Calculated properties

Experimentally, unstrained InGaO3 (P63/mmc) has a volume of 11.42 Å³/atom (diffraction). Calculations on InGaO3 (R32, #155) (-1.5% isotropic strain within the (11-20) plane) with PBE yield a volume of 11 Å³/atom. With LAK, we obtain for ordered TiGe0.5Si0.5O4 (C2/m, #12) a formation energy of -2.8 eV/atom. Calculations on Ni2PtCuAl2 (P-4m2, #115) (pressurized to 20 GPa) with PBEsol yield a volume of 13 Å³/atom. In experiments on Si (Fd-3m), the bulk modulus is 98 GPa (isothermal). Calculations on diamond cubic Si (Fd-3m, #227) with r2SCAN yield a bulk modulus of 98 GPa. With PBEsol, we obtain for Ru4Pt2NiAl7 (P4mm, #99) (pressurized to 12 GPa) a theoretical band gap of 0.0 eV. Calculations on TaW2Mo3N6 (P3m1, #156) with PET-OMAD-S (machine-learned potential) yield a formation energy of -0.4 eV/atom. With PBEsol, we obtain for HfNbO4 (P21/m, #11) a volume of 11 Å³/atom. With PBEsol, we obtain for Ni3Sn2Sb2 (Cm, #8) (+1.5% isotropic strain within the (001) plane) a lattice constant a of 12.30 Å, a lattice constant b of 4.091 Å, a lattice constant c of 5.183 Å, a density of 8.630 g/cm³, a mean distance to the nearest neighbour of 2.583 Å and a shortest distance from Ni to its first shell of neighbours of 2.526 Å. Calculations on Lu4Y2O9 (R3) with PBEsol yield a volume of 13 Å³/atom. With r²SCAN+rVV10, we obtain for NbW3Te8 (Pmm2, #25) a density of states within about 0.4 eV of the Fermi level of 0.320 states/eV per atom. As measured, unstrained LiNbO3 (R3c) has an optical gap of 3.8 eV (single crystal, approximate, absorption edge at 330 nm). With HSE06@PBE, we obtain for LiNbO3 (C2/m, #12) (-0.8% [010] uniaxial strain) a theoretical band gap of 5.6 eV. Experimentally, Bi2SiO5 (Cmc21) has a = 15.19, c = 5.314 Å (on the paper's own axes). Calculations on Bi2SiO5 (Cmc21) with PBE yield a lattice constant a of 15.44 Å, a lattice constant b of 5.569 Å, a lattice constant c of 5.415 Å, a density of 7.506 g/cm³, a mean distance to the nearest neighbour of 1.916 Å and a shortest distance from O to its first shell of neighbours of 1.623 Å. With rVV10, we obtain for Sn4SSe3 (P-1) (remark: doubtful: the k-mesh, or the interpolation on it, may be too coarse) an energy relative to the Pm order of -0.224 meV/atom. With PBEsol, we obtain for CuGaBTe4 (I-4, #82) (-3% [001] uniaxial strain, lateral dimensions fixed) a density of states within about 0.2 eV of the Fermi level of 0.396 states/eV per atom. Calculations on Sr2FeO3Cl (P4/nmm) (no spin) with r2SCAN (remark: doubtful) yield a density of states within about 0.4 eV of the Fermi level of 0.596 states/eV per atom. Calculations on ordered Ge0.25Si0.75 (P3m1, #156) (-1% isotropic strain within the (10-10) plane) with LDA yield a lowest optical phonon at the zone centre (negative if imaginary) of 75.69 cm⁻¹.